Within GGA-PBEsol, hexagonal Al3 Co1 Ir2 Ti3 (No. 189) is found to have a stiffness matrix element C13 of 134.6 GPa, a stiffness matrix element C33 of 226.4 GPa, a stiffness matrix element C44 of 91.48 GPa, a maximum local spin moment of 0.321 μ_B, a Hill-averaged Poisson ratio of 0.317 and a polycrystalline P-wave velocity of 5.771 km/s. Within GGA-PBEsol, rhombohedral S6 Se2 Sn3 Zr1 (No. 166) is found to have an atomic volume of 24.0 Å³/atom. Within r²SCAN, cubic Au1 Nb6 Pd1 (No. 200) is found to have a B$_{0}$ of 196 GPa. Within r²SCAN, cubic B1 Hf1 Ru3 (No. 221) is found to have an atomic volume of 13.7 Å³/atom. Nb2FeNiSn2 (I-42d) was studied in GGA-PBEsol, where its B$_{0}$ equals 167 GPa. orthorhombic Cu2 Hg1 Se2 Te2 Zr1 (No. 42) (+2% equibiaxial strain in (100)) was studied in PET-OMat-S (machine-learned potential), where its strain energy E$_{s}$ equals 4.932 meV/atom and its average in-plane stress (tensile positive) equals 1.436 GPa. hexagonal Ag2 Al3 Sc1 (No. 191) was studied in r²SCAN-L, where its ΔE$_{f}$ equals -0.18 eV/atom. Within r²SCAN+SOC, MoSi2-type Zr$_{2}$Pd is found to have a near-Fermi-level density of states (DOS, window half-width ≈ 0.2 eV) of 0.640 states/eV per atom and a mean Fermi speed of 4.504 10⁵ m/s. Within HSE, rhombohedral Ca1 S1 Sc1 Se1 (No. 160) is found to have a ΔE$_{f}$ of -2.03 eV/atom. Within PET-OMAD-S (machine-learned potential), rhombohedral Ba1 Cu1 Ga1 Pd1 (No. 160) ((0001) plane strained biaxially by +3%, remaining dimensions unchanged) (remark: without LO-TO splitting) is found to have a top zone-centre optical mode of 170 cm-1. chalcopyrite ZnGeAs$_{2}$ (uniaxial strain ε = -1% along [100]) was studied in GW (G0W0 from HSE06), where its calculated VBM–CBM gap equals 1.33 eV. Experiment gives unstrained ZnGeAs2 (I-42d) a band gap of 1.15 eV. 1T-HfS$_{2}$ was studied in r²SCAN+D3(BJ), where its lowest Γ-point phonon frequency excluding acoustic modes (imaginary reported as negative) equals 157.9 cm-1, its lattice thermal conductivity at 300 K, averaged over x, y and z equals 13.67 W/(m·K), its in-plane (⊥ c) lattice thermal conductivity at 300 K equals 19.09 W/(m·K), its κ$_{ph}$ ∥ c at 300 K equals 2.832 W/(m·K) and its lattice thermal conductivity (κ$_{xx}$ + κ$_{yy}$ + κ$_{zz}$)/3 at 300 K with one isotope per element equals 13.77 W/(m·K). Ag5Sn (C2) (-2% biaxial strain in the (100) plane) was studied in HSE (remark: doubtful: this method may have relaxed the cell to another structure than the given one), where its near-Fermi-level density of states (DOS, window half-width ≈ 0.2 eV) equals 0.218 states/eV per atom, its strain energy E$_{s}$ equals 5.172 meV/atom and its average in-plane stress (tensile positive) equals -2.435 GPa. LaRu2Ge2N (Fmmm) was studied in GGA-PBEsol, where its near-Fermi-level density of states (DOS, window half-width ≈ 0.4 eV) equals 0.575 states/eV per atom and its frequency of the highest optical mode at Γ in the computed cell equals 809.2 cm-1. cubic Ir1 Mg1 Ni1 Sc1 (No. 216) was studied in PET-OMat-S (machine-learned potential), where its polycrystalline P-wave velocity equals 4.705 km/s, its transverse elastic wave velocity in the polycrystal equals 2.365 km/s and its θ$_{D}$ from elastic constants equals 316.4 K. AuRhO2 (R-3m) was studied in optB88-vdW, where its stiffness matrix element C33 equals 345.5 GPa, its stiffness matrix element C44 equals 28.05 GPa, its Hill-averaged Poisson ratio equals 0.375, its polycrystalline P-wave velocity equals 4.777 km/s, its transverse elastic wave velocity in the polycrystal equals 2.137 km/s and its θ$_{D}$ from elastic constants equals 304.4 K.